B4C (Cm) by hybrid DFT (HSE06) → calculated lowest direct bandgap 4.14 eV; vs expt.: B4C (R-3m): band gap = 2.09 eV (optical measurements)
SSn2Te (R-3m), (10-14)-oriented surface by r²SCAN+rVV10 → valence band maximum below the vacuum level 4.08 eV
AuSb5Ti3 (P4/mmm) by r²SCAN+rVV10 → V/N 22.3 Å³/atom
GePdS6Sb2 (C2/m) by r²SCAN+rVV10 → calculated band gap 0.58 eV
AgCrZr2 (P4/nmm) by DFT (r2SCAN) → maximum local magnetic moment 2.89 μB, magnetisation μ0M 0.00 T, modulus of the electron spin polarization P(EF) 0.00 %
Li3RbS4Ti (P-43m) by DFT (r2SCAN) → electronic contribution to the dielectric constant from r2SCAN 3.22
La2HfO4 (Fd-3m) by DFT (r2SCAN) → V/N 17.0 Å³/atom
AlN5Ti3 (P6_3/mmc) by DFT (r2SCAN) → ΔEf -1.39 eV atom⁻¹
Sm5Co7BH9 (P4/nmm) by DFT (r2SCAN) (remark: 4f moments left out; the magnetic order is undecided) → net spin moment 0.55 μB/atom
Fe3Si2Y (P6/mmm), (21-30)-oriented surface by DFT (r2SCAN) → workfunction 3.59 eV
La2Mo2O7 (Fd-3m) by DFT (r2SCAN) → V/N 13.5 Å³/atom; vs expt.: La2Mo2O7 (Pnnm): volume = 13.05 Å³/atom (diffraction)
Sc2SnSe5 (P-6m2) by r²SCAN+rVV10 → net spin moment 0.00 μB/atom
Br9Cs4O3Os2 (I4/mmm) by r²SCAN+rVV10 (remark: the magnetic order is undecided) → net spin moment 0.06 μB/atom
SrSc2SiO6 (Pnma) by DFT (r2SCAN) → ΔEf -3.49 eV atom⁻¹
nickeline (AsNi) (P6_3/mmc) by r²SCAN+rVV10 → ΔEf -0.31 eV atom⁻¹; vs expt.: formation enthalpy = -72 kJ/mol (hexagonal, 298 K)
Po2Sb2Se (P-3m1) by r²SCAN+D4 → D_calc 7.52 g/cc, energy above the convex hull of competing phases -10 meV per atom, D(EF) 0.00 per eV per atom
B2Cr5 (Cmmm) by DFT (r2SCAN) → maximum local magnetic moment 2.03 μB, magnetisation μ0M 0.07 T, modulus of the electron spin polarization P(EF) 27 %, energy of the lowest non-ferromagnetic order relative to the ferromagnetic state -106 meV per magnetic atom
CuGa3O6 (P2_1/m) by DFT (r2SCAN) → net spin moment 0.00 μB/atom
CoFeRu2Sb2Sc2 (P-4m2) by DFT (r2SCAN) → modulus of rigidity 95 GPa, E 240 GPa
Cu5Sb3Th (P4/nmm) by r²SCAN+rVV10 → ΔEf -0.12 eV atom⁻¹
Sb2Po2Te (R-3m) by r²SCAN+rVV10 → modulus of rigidity 21 GPa, E 53 GPa
In2Ta2O5 (Cmcm) by DFT (r2SCAN) → V/N 18.2 Å³/atom
FeTe2 (C2/m) by r²SCAN+rVV10 (remark: the magnetic order is undecided) → maximum local magnetic moment 2.96 μB, magnetisation μ0M 0.12 T, modulus of the electron spin polarization P(EF) 20 %, energy of the lowest non-ferromagnetic order relative to the ferromagnetic state -23 meV per magnetic atom
Mn4Pd (I4/m) by DFT (r2SCAN) → D_calc 7.38 g/cc, energy above the convex hull of competing phases 5 meV per atom, E_coh 3.62 eV atom⁻¹, D(EF) 0.45 per eV per atom